Calculated properties

When KNaSrCaI6 [No. 146] is calculated with PBEsol, the volume per atom is 42.3 Å³/atom.
When A15 V3Pt [Pm-3n] is calculated with MEAM (force field), the volume per atom is 14.0 Å³/atom. When it is measured, the volume is 13.95 Å³/atom (diffraction).